First-principles data

Q: What does PET-OMat-S (machine-learned potential) give for SrCoNO₂ (No. 123)?
A: The elastic tensor component C44 is 37.02 GPa, the polycrystalline Poisson's ratio ν (Hill average) is 0.319, the longitudinal wave speed cL in a polycrystal is 5.587 km/s, the speed of sound (shear waves, polycrystal) is 2.882 km/s and the θD^el is 423.7 K.

Task: estimate the MACE-MPA-0 (machine-learned potential) result for IrNi₃Si₈ (No. 123).
Answer: elastic tensor component C44 53.98 GPa

Task: estimate the DFT (PBEsol) result for BaHgAsF (P4/nmm).
Answer: elastic tensor component C44 12.65 GPa, polycrystalline Poisson's ratio ν (Hill average) 0.338, longitudinal wave speed cL in a polycrystal 3.077 km/s, speed of sound (shear waves, polycrystal) 1.521 km/s and θD^el 179.4 K

Q: What does rigid-ion Morse (force field) give for ordered ZnSn₀.₅Ge₀.₅O₃ (No. 146)?
A: The elastic tensor component C44 is 47.17 GPa, the polycrystalline Poisson's ratio ν (Hill average) is 0.310, the longitudinal wave speed cL in a polycrystal is 6.264 km/s, the speed of sound (shear waves, polycrystal) is 3.287 km/s and the θD^el is 500.6 K.

Task: estimate the PET-OMAD-S (machine-learned potential) result for InAl2As2P (P3m1).
Answer: elastic tensor component C44 28.64 GPa, polycrystalline Poisson's ratio ν (Hill average) 0.281, HV (empirical estimate) 5.058 GPa, longitudinal wave speed cL in a polycrystal 5.195 km/s, speed of sound (shear waves, polycrystal) 2.865 km/s and θD^el 330.9 K

Task: estimate the PET-MAD-S 1.6 (machine-learned potential) result for NaAuAs (No. 194).
Answer: elastic tensor component C44 7.52 GPa, polycrystalline Poisson's ratio ν (Hill average) 0.360, longitudinal wave speed cL in a polycrystal 2.970 km/s, speed of sound (shear waves, polycrystal) 1.389 km/s and θD^el 162.3 K

Task: estimate the PET-MAD-S 1.6 (machine-learned potential) result for Ti₂VTa₂C₅ (No. 166).
Answer: elastic tensor component C44 198.8 GPa, polycrystalline Poisson's ratio ν (Hill average) 0.225, longitudinal wave speed cL in a polycrystal 7.004 km/s, speed of sound (shear waves, polycrystal) 4.171 km/s and θD^el 631.5 K

Task: estimate the MACE-MPA-0 (machine-learned potential) result for gallium phosphate (No. 82).
Answer: elastic tensor component C44 20.80 GPa, polycrystalline Poisson's ratio ν (Hill average) 0.163, longitudinal wave speed cL in a polycrystal 4.254 km/s, speed of sound (shear waves, polycrystal) 2.699 km/s and θD^el 350.6 K

Q: What does SevenNet-l3i5+D3(BJ) (machine-learned potential) give for Zr₂GeO₆ (No. 164)?
A: The elastic tensor component C44 is 141.2 GPa, the polycrystalline Poisson's ratio ν (Hill average) is 0.374, the longitudinal wave speed cL in a polycrystal is 7.306 km/s, the speed of sound (shear waves, polycrystal) is 3.273 km/s and the θD^el is 500.5 K.

Task: estimate the MACE-MPA-0 (machine-learned potential) result for Hf₅ZrN₆ (No. 123).
Answer: elastic tensor component C44 104.7 GPa, polycrystalline Poisson's ratio ν (Hill average) 0.301, longitudinal wave speed cL in a polycrystal 5.955 km/s, speed of sound (shear waves, polycrystal) 3.179 km/s and θD^el 465.0 K

Task: estimate the PET-OMAD-S (machine-learned potential) result for GaAl6BP8 (P-42m).
Answer: elastic tensor component C44 60.32 GPa, polycrystalline Poisson's ratio ν (Hill average) 0.265, HV (empirical estimate) 7.465 GPa, longitudinal wave speed cL in a polycrystal 7.624 km/s, speed of sound (shear waves, polycrystal) 4.313 km/s and θD^el 533.8 K

Task: estimate the PET-MAD-S 1.6 (machine-learned potential) result for CuPt-ordered GaP₀.₅As₀.₅.
Answer: elastic tensor component C44 39.14 GPa, polycrystalline Poisson's ratio ν (Hill average) 0.236, HV (empirical estimate) 6.732 GPa, longitudinal wave speed cL in a polycrystal 5.220 km/s, speed of sound (shear waves, polycrystal) 3.067 km/s and θD^el 364.1 K

Task: estimate the PBE+D3(BJ) result for SnZnO2 (P4mm).
Answer: elastic tensor component C44 -3.12 GPa

Task: estimate the PET-OMat-S+D3(BJ) (machine-learned potential) result for ordered GaTe₀.₅Se₀.₅ (No. 160).
Answer: elastic tensor component C44 9.31 GPa and polycrystalline Poisson's ratio ν (Hill average) 0.258

Q: What does PET-OMat-S (machine-learned potential) give for Hg8S7Se (P3m1)?
A: The elastic tensor component C44 is 14.39 GPa.

Task: estimate the EAM (force field) result for Fe₂PtNi (No. 139).
Answer: elastic tensor component C44 88.70 GPa and polycrystalline Poisson's ratio ν (Hill average) 0.380

Task: estimate the PET-MAD-S 1.6 (machine-learned potential) result for In4PSb3 (P-4m2) (on the lattice of In4AsSb3).
Answer: elastic tensor component C44 29.84 GPa, polycrystalline Poisson's ratio ν (Hill average) 0.275, longitudinal wave speed cL in a polycrystal 3.699 km/s, speed of sound (shear waves, polycrystal) 2.061 km/s and θD^el 212.6 K

Q: What does SevenNet-l3i5 (machine-learned potential) give for Cr₆PAs₅ (No. 155)?
A: The elastic tensor component C44 is 77.69 GPa.

Task: estimate the PET-OMat-S (machine-learned potential) result for calcite-type indium borate.
Answer: elastic tensor component C44 61.62 GPa, polycrystalline Poisson's ratio ν (Hill average) 0.297, longitudinal wave speed cL in a polycrystal 6.767 km/s, speed of sound (shear waves, polycrystal) 3.635 km/s and θD^el 545.1 K

Q: What does MACE-MPA-0+D3(BJ) (machine-learned potential) give for CaMg₂As₂ (No. 164)?
A: The elastic tensor component C44 is 42.56 GPa, the polycrystalline Poisson's ratio ν (Hill average) is 0.234, the longitudinal wave speed cL in a polycrystal is 5.591 km/s, the speed of sound (shear waves, polycrystal) is 3.292 km/s and the θD^el is 383.6 K.

Q: What does SevenNet-l3i5 (machine-learned potential) give for Pb₃HfTi₂O₉ (No. 99)?
A: The elastic tensor component C44 is 21.00 GPa.

In the lab, WSi2 (I4/mmm) shows a Poisson's ratio of 0.14 and a Debye temperature of 625 K (single crystal, from elastic constants, from pulse-echo elastic constants at room temperature).
Q: What does DFT (PBEsol) give for hexagonal tungsten disilicide?
A: The elastic tensor component C44 is 145.5 GPa, the polycrystalline Poisson's ratio ν (Hill average) is 0.226, the longitudinal wave speed cL in a polycrystal is 6.686 km/s, the speed of sound (shear waves, polycrystal) is 3.978 km/s and the θD^el is 553.1 K.

Q: What does PET-OMat-S (machine-learned potential) give for TaSi₂C₃ (No. 156)?
A: The elastic tensor component C44 is 72.64 GPa, the polycrystalline Poisson's ratio ν (Hill average) is 0.269, the longitudinal wave speed cL in a polycrystal is 7.287 km/s, the speed of sound (shear waves, polycrystal) is 4.095 km/s and the θD^el is 596.7 K.

Q: What does MACE-MPA-0 (machine-learned potential) give for CuMn₇C₂ (No. 123)?
A: The elastic tensor component C44 is 60.47 GPa.